When α-PbO2-type germanium dioxide is calculated with RS-DDH, the computed largest energy gap near the Fermi level is 4.645 eV and the computed occupied-unoccupied gap is 4.645 eV. As measured, GeO2 (rutile, P42/mnm) has a band gap of 4.68 eV (10 K, optical absorption).